With PBEsol, we obtain for trigonal Cd3S8Zn5 (space group P3m1) (+2% uniaxial strain along [1-100]) a volume per atom of 21.4 Å³ per atom.
With PBEsol, we obtain for cubic F12Mg4NaRb3 (space group Im-3m) a computed band gap of 6.49 eV.
Calculations on Co3NiSi8 (space group Pm-3m) (at 8 GPa) with PBE yield a volume per atom of 12.4 Å³ per atom.
With PBEsol, we obtain for a sheet of Se5Sn3Te (on the lattice of Mo3Se5Te) (remark: doubtful) a workfunction of 5.31 eV.
With PBE, we obtain for nickel (no spin) (remark: doubtful) a DOS near EF (about ±0.4 eV) of 2.115 states/eV per atom.
With PBEsol, we obtain for orthorhombic Pt2ScV (space group Amm2) (on the lattice of ScTaPt2) a net spin moment of 0.21 μ_B/atom.
With HSE06@PBE, we obtain for wurtzite CdS (space group P63mc) a computed band gap of 1.97 eV. In experiments on it, the band gap is 2.42 eV (bulk).
Calculations on rhombohedral calcium cyanamide (space group R-3m) (+2.4% uniaxial strain along [11-20]) with PET-OMat-S (machine-learned potential) yield a strain energy of 2.009 meV/atom and an applied uniaxial stress (σ > 0 for tension) of 1.803 GPa.
Calculations on monoclinic Ge2PdPt3Si2 (space group Pm) (+3% biaxial strain in the (001) plane) with PBE yield a DOS near EF (about ±0.2 eV) of 0.242 states/eV per atom.
With LDA, we obtain for rutile SnO2 (space group P42/mnm) (+1% biaxial strain in the (001) plane) (remark: doubtful) a strain energy of 2.019 meV/atom.
With PET-OMat-S (machine-learned potential), we obtain for rhombohedral Be3S3SeZn (space group R3m) a volume per atom of 16.6 Å³ per atom.
Calculations on RuFe2Co (space group P4/mmm) with PBEsol yield a net spin moment of 1.84 μ_B/atom.
With PBE+D3(BJ), we obtain for orthorhombic MoS8W3 (space group Imm2) (+0.8% biaxial strain in the (010) plane) (remark: doubtful) an effective mass of electrons of 0.58 m_e.
With MACE-MPA-0+D3(BJ) (machine-learned potential), we obtain for YSc2InN4 (space group R3m) (-3.6% biaxial strain in the (0001) plane) a volume per atom of 11.7 Å³ per atom.
Calculations on tetragonal lanthanum copper oxysulfide (space group P4/nmm) with PBEsol yield a volume per atom of 16.2 Å³ per atom. Experiment gives it a volume of 17.00 Å³/atom (diffraction).
Calculations on cubic CuIn2 (space group Fm-3m) (+1.6% uniaxial strain along [001]) with PBEsol yield a DOS near EF (about ±0.2 eV) of 0.342 states/eV per atom, a mean carrier speed at the Fermi energy of 12.64 10⁵ m/s, a strain energy of 1.819 meV/atom and an applied uniaxial stress (σ > 0 for tension) of 1.554 GPa.